* Sn₂GePb₅ (Cmm2, no. 35), (001) in-plane biaxial strain of +1%: DFT (PBEsol) mean atomic volume 37.3 Å^3/atom
* SrCaYAgSe₄ (P2/m, no. 10), (001) in-plane biaxial strain of +1.6%: MACE-MPA-0 (machine-learned potential) mean atomic volume 27.3 Å^3/atom
* Cd₂Hg₂ZnS₅ (R3m, no. 160), (0001) in-plane biaxial strain of +0.75%: DFT (PBEsol) mean atomic volume 24.0 Å^3/atom
* zirconium trisulfide (ZrS₃) (P2₁/m, no. 11): PET-OMat-S+D3(BJ) (machine-learned potential) mean atomic volume 20.2 Å^3/atom
* La2PdSi3 (Pmm2), +3% biaxial strain in the (001) plane: hybrid DFT (HSE06) mean atomic volume 22.7 Å^3/atom
* InGa₃Te₂Se₂ (R3m, no. 160), (0001) in-plane biaxial strain of +1%: PET-OMat-S+D3(BJ) (machine-learned potential) mean atomic volume 28.6 Å^3/atom
* WIn₂PO₈ (Cmmm, no. 65): MS1 mean atomic volume 11.1 Å^3/atom
* CaPdGa₆ (P4/mmm, no. 123): DFT (LDA) mean atomic volume 17.9 Å^3/atom
* BaSrAsI (R3m), +1.6% biaxial strain in the (11-20) plane: DFT (LDA) mean atomic volume 36.7 Å^3/atom
* CrRu3 (Pm-3m): MACE-MPA-0 (machine-learned potential) mean atomic volume 13.6 Å^3/atom
* MoNi (Pmma): PET-MAD-S 1.6 (machine-learned potential) mean atomic volume 12.9 Å^3/atom
* In₄Sb₃P (Cm, no. 8): PET-MAD-S 1.6 (machine-learned potential) mean atomic volume 32.5 Å^3/atom
* Zr₂InAl (P4/mmm, no. 123), (100) in-plane biaxial strain of +0.5%: SCAN mean atomic volume 20.5 Å^3/atom
* Na₂MgC₂O₆ (R3̄m, no. 166): hybrid DFT (HSE06) mean atomic volume 10.7 Å^3/atom [experiment: Na2MgC2O6 (R-3): volume = 10.54 Å³/atom (diffraction)]
* Cs₄AuCuAs₂ (C2/m, no. 12): PET-MAD-S 1.6 (machine-learned potential) mean atomic volume 36.0 Å^3/atom
* AlB2P3 (P3m1): HISS mean atomic volume 14.2 Å^3/atom